DFT results

Ba2In2O5 (C2/m) by DD-RSH-CAM → computed energy band gap 4.35 eV [experiment: Ba2In2O5 (Ima2): optical gap 2.94 eV (at an unstated temperature, by diffuse reflectance spectroscopy, on a polycrystal)]
Ta4W (R-3m), -4.5% uniaxial strain along [11-20] by HSE06 → wavenumber of the lowest-lying optical phonon at the Brillouin zone centre (negative if imaginary) 127.1 cm⁻¹